Simulation summary

Within r2SCAN, the (010) facet of Ag5PtLa6 [No. 65] (Ag termination above Ag and 2 La) is found to have a work function of 2.86 eV. Within r2SCAN, the (010) facet of ZrBiBa2O6 [No. 2] (half a plane of Bi termination above O) is found to have a work function of 3.02 eV. The (0001) surface of rhombohedral Bi [R-3m] (ending in Bi over Bi) was studied in r²SCAN+rVV10, where its work function equals 4.12 eV. In experiments on Bi (A7, R-3m), the work function is 4.36 eV (photoelectric). Within r2SCAN, the (110) surface of Ta6SnSb [Pm-3] (ending in half a plane of SnSb over 2 Ta) is found to have a work function of 4.26 eV. The (010) facet of AlTi3C [No. 63] (2 Ti termination above Ti) was studied in r2SCAN, where its work function equals 3.65 eV. The (101) facet of ordered Na0.5Li1.5Ge [No. 62] (Li termination above Ge) was studied in r2SCAN, where its work function equals 2.90 eV. The (0001) facet of Al9NiCa [No. 194] (CaNiAl3 termination above 3 Al) was studied in r2SCAN, where its work function equals 4.08 eV. The (131) facet of HfSc2P3 [No. 12] (HfSc2P3 termination above HfSc2P3) was studied in r2SCAN, where its work function equals 3.77 eV. The (110) facet of L12 Fe3Ge (half a plane of Fe termination above FeGe) was studied in r2SCAN, where its work function equals 4.03 eV. Within r2SCAN, the (10-11) facet of Pd5La [No. 191] (Pd termination above Pd and Pd) is found to have a work function of 4.50 eV. The (110) facet of Sn4Pt [No. 68] (Sn termination above Sn and Pt) was studied in r2SCAN, where its work function equals 4.21 eV. Measurements on Sn4Pt (orthorhombic Sn4Pt, Ccce) find a work function of 4.7 eV (film, (010) face, photoemission secondary electron cut-off). The (101) surface of Sr3Ru2O7 [I4/mmm] (ending in half a plane of Sr over O, Sr and O) was studied in r2SCAN, where its work function equals 2.77 eV.